{"formula": "RbKSn₂O₃", "sg": "No. 166", "xc": "DFT-PBE", "formation energy [eV/atom]": -1.44}
{"formula": "Sb₂SeTe₂", "case": "sheet", "xc": "DFT-PBEsol", "lattice constant a [Å]": 4.155, "height between the outermost atoms [Å]": 7.226}
{"formula": "Bi₃SbTe₆", "sg": "No. 8", "case": "neutral Te vacancy (VTe) (site 2 of 6), 30-atom cell", "xc": "PBE+D3(BJ)", "mean outward shift of the defect site's first shell of neighbours [Å]": -0.159, "largest shift of a host atom [Å]": 0.377}
{"formula": "ordered Cd₀.₅Zn₀.₅Cl₂", "sg": "No. 12", "xc": "revPBE+D3(BJ)", "theoretical band gap [eV]": 3.80}
{"formula": "Ti₂TaNbAl₁₂", "sg": "No. 47", "case": "neutral Al vacancy (VAl) (site 6 of 6), 32-atom cell, from the pure elements", "xc": "r2SCAN+rVV10", "remark": "doubtful: it includes the strain energy of another functional's geometry", "formation energy [eV]": 3.05}
{"formula": "In4Se3S", "sg": "C2/m", "case": "sheet, 1 layer", "xc": "PBE+D3(BJ)", "mean distance to the nearest neighbour [Å]": 2.610, "height between the outermost atoms [Å]": 5.429, "lattice constant a [Å]": 3.975, "lattice constant b [Å]": 6.879}
{"formula": "NbBiCl", "sg": "P3m1", "case": "sheet, 1 layer", "xc": "DFT-PBEsol", "density of states within about 0.2 eV of the Fermi level [states/eV per atom]": 0.544}
{"formula": "Nb₃CN₂(112̄0) slab", "sg": "No. 187", "case": "9.0 Å film", "xc": "DFT-PBE", "surface energy [J/m2]": 2.71}
{"formula": "vacancy-ordered double perovskite rubidium hexachloropalladate", "xc": "PET-OMAD-S (machine-learned potential)", "volume [Å³/atom]": 26.7, "measured": "volume = 27.69 Å³/atom (diffraction)"}
{"formula": "luzonite-type In₀.₂₅Ga₀.₇₅P", "xc": "DFT (LDA)", "highest zone-centre vibration of the computed cell [cm⁻¹]": 363.9, "energy of mixing from InP and GaP in the F-43m structure [meV/atom]": 16.28}
{"formula": "ordered PbSe₀.₅S₀.₅", "sg": "No. 123", "xc": "MACE-MPA-0 (machine-learned potential)", "bulk modulus [GPa]": 47}
{"formula": "NiCuAl₂(110) slab", "sg": "No. 123", "case": "8.2 Å film", "xc": "DFT (LDA)", "work function [eV]": 4.86}
{"formula": "titanium orthosilicate (TiSiO₄)", "sg": "No. 65", "xc": "DFT (LDA)", "lattice constant a [Å]": 6.189, "lattice constant b [Å]": 6.239, "lattice constant c [Å]": 2.764, "density [g/cm³]": 4.355, "mean distance to the nearest neighbour [Å]": 1.810, "shortest distance between two atoms [Å]": 1.790}
{"formula": "InGa3Se4", "case": "sheet", "xc": "DFT-PBE", "remark": "doubtful", "electron affinity [eV]": 4.21}
{"formula": "ordered Mo₀.₅W₀.₅O₃", "sg": "No. 123", "xc": "DFT-PBE", "lattice constant a [Å]": 5.400, "lattice constant c [Å]": 3.818}
{"formula": "Rb₂H₄ZnCdO₂I₆", "sg": "No. 1", "xc": "revPBE+D3(BJ)", "theoretical band gap [eV]": 2.89}
{"formula": "ordered Al₀.₂₅Ga₀.₇₅P", "sg": "No. 215", "xc": "PET-MAD-S 1.6 (machine-learned potential)", "bulk modulus [GPa]": 79}
{"formula": "InGaAlAs₃", "sg": "No. 156", "xc": "revPBE", "formation energy [eV/atom]": -0.36}
{"formula": "ordered W₀.₅Mo₀.₅Se₂", "sg": "No. 187", "case": "As atom occupying a Se lattice site (AsSe) (next to 3 W), 1 in 16", "xc": "rev-vdW-DF2", "theoretical widest gap near the Fermi level [eV]": 0.633, "theoretical gap between filled and empty levels [eV]": 0.000, "measured": "W0.5Mo0.5Se2 (monolayer, P63/mmc): optical gap = 1.57 eV (monolayer, 300 K, photoluminescence)"}
{"formula": "TaWS₂Te₂", "sg": "No. 8", "case": "sheet, 1 layer", "xc": "rev-vdW-DF2", "formation energy [eV/atom]": -0.50}
{"formula": "TiNbRu2", "sg": "P4/mmm", "case": "(110) surface, 4.3 Å film", "xc": "DFT-PBEsol", "work function [eV]": 4.41}
{"formula": "Mg₂CoO₄", "sg": "No. 227", "xc": "LDA+U", "largest spin moment on one atom [μB]": 3.125}
{"formula": "GaAlAsBi", "sg": "R3m", "case": "Pb substituting for Ga, 1 in 7", "xc": "DFT-PBEsol", "density of states within about 0.4 eV of the Fermi level [states/eV per atom]": 0.156}
{"formula": "zinc thioaluminate (ZnAl₂S₄)", "sg": "No. 227", "case": "neutral interstitial O (Oᵢ), 28-atom cell, from the pure elements", "xc": "r2SCAN+D3(BJ)", "remark": "doubtful: it includes the strain energy of another functional's geometry", "formation energy [eV]": -0.52}